{"compound": "orthorhombic Ga2SeTe2", "space_group": "Imm2", "system": "under uniaxial strain of +2.25% in the [100] direction", "method": "DFT-HSE06", "longest center-to-vertex distance in the Te coordination polyhedron [Å]": 2.687, "average strain perpendicular to the loading direction [%]": -0.435}
{"compound": "BC8 Si", "system": "under uniaxial strain of +2.4% in the [001] direction", "method": "DFT-PBEsol", "volume per atom [Å³ per atom]": 18.3, "expt.": "unstrained Si (Ia-3): volume = 18.26 Å³/atom (diffraction)"}
{"compound": "orthorhombic hafnium tin oxide (HfSn3O8)", "space_group": "Cmmm", "system": "(100) plane strained biaxially by -2.25%, remaining dimensions unchanged", "method": "DFT-PBEsol", "computed lowest direct band-gap energy E_dir [eV]": 2.287}
{"compound": "rhombohedral HgZn3S3Te", "space_group": "R3m", "system": "-0.8% (0001) biaxial strain", "method": "DFT-r2SCAN", "volume per atom [Å³ per atom]": 22.8}
{"compound": "orthorhombic C6H2Br2N2O", "space_group": "P212121", "system": "at 4 GPa", "method": "r2SCAN+D3(BJ)", "softest optical mode frequency at q = 0 (negative if unstable) [cm^-1]": 25.34}
{"compound": "cubic intermetallic NiCuGaAl", "space_group": "F-43m", "method": "DFT-HSE06", "softest optical mode frequency at q = 0 (negative if unstable) [cm^-1]": 132.6}
{"compound": "rhombohedral rubidium lithium bismuth chloride (RbLi2BiCl6)", "space_group": "R-3", "method": "DD-RSH-CAM", "computed lowest direct band-gap energy E_dir [eV]": 6.350}
{"compound": "TiCoAl2", "space_group": "P4/mmm", "method": "DFT-r2SCAN", "incompressibility [GPa]": 149}
{"compound": "Hf2ZrMoO8", "space_group": "P-42m", "method": "DFT (LDA)", "max. atomic spin moment ms [μB]": 1.527}
{"compound": "Si3Ge5O16", "space_group": "P1", "method": "TPSS", "volume per atom [Å³ per atom]": 13.2}
{"compound": "SrAg2Si2", "space_group": "I4/mmm", "system": "+2% biaxial strain in the (001) plane, other dimensions held", "method": "optB88-vdW", "computed energy band gap [eV]": 0.00}
{"compound": "Ru3Ga2B2", "space_group": "Cmmm", "method": "DFT-HSE06", "volume per atom [Å³ per atom]": 11.2}
{"compound": "CF5NS2", "space_group": "P-1", "system": "+2% biaxial strain in the (100) plane", "method": "HSE06+BSE", "lowest direct exciton binding energy [eV]": 3.693}
{"compound": "hexagonal intermetallic AuAg2Sn3", "space_group": "P63/mmc", "method": "DFT-r2SCAN", "volume per atom [Å³ per atom]": 23.1}
{"compound": "CIN", "space_group": "R3m", "system": "at 2 GPa", "method": "DFT (LDA)", "volume per atom [Å³ per atom]": 20.1}
{"compound": "monoclinic ScSb3Se4Te2", "space_group": "Cm", "method": "r2SCAN+D3(BJ)", "remark": "doubtful: it includes the strain energy of another functional's geometry", "E_form [eV/atom]": -0.60}
{"compound": "MgZn2HgS4", "space_group": "I-4", "method": "DFT-r2SCAN", "orientationally averaged effective hole mass (harmonic average) [m_0]": 0.431}
{"compound": "trigonal lithium tantalum oxide (LiTaO2)", "space_group": "P3m1", "system": "25% unlike-species pairs, P3m1 ordering", "method": "DFT-PBEsol", "computed energy band gap [eV]": 0.00}
{"compound": "rhombohedral KPF6", "space_group": "R-3", "system": "+5.4% [0001]/[11-20] shear strain", "method": "HISS", "computed lowest direct band-gap energy E_dir [eV]": 11.42, "orientationally averaged effective hole mass (harmonic average) [m_0]": 6.110}
{"compound": "SrPbIn2Al2Te8", "space_group": "P422", "method": "DFT-HSE06", "volume per atom [Å³ per atom]": 34.8}
{"compound": "hexagonal Ti4C2TeSe", "space_group": "P-6m2", "method": "SevenNet-l3i5 (machine-learned potential)", "remark": "without LO-TO splitting", "highest phonon wavenumber at q = 0 (without LO–TO splitting) [cm^-1]": 542}
{"compound": "tetragonal GeSn2Zn3O6", "space_group": "P4mm", "system": "lattice fixed to that of CdSn2Zn3O6", "method": "DFT-HSE06", "computed energy band gap [eV]": 2.42}
{"compound": "tetragonal intermetallic Ag4Ni5", "space_group": "I4/mmm", "method": "EAM (force field)", "incompressibility [GPa]": 104}
{"compound": "orthorhombic Cu4InGaAl2S8", "space_group": "Amm2", "system": "under uniaxial strain of -1% in the [100] direction", "method": "DFT-r2SCAN", "orientationally averaged effective hole mass (harmonic average) [m_0]": 0.570, "elastic strain energy [meV per atom]": 0.647, "uniaxial stress (tension positive) [GPa]": -1.019}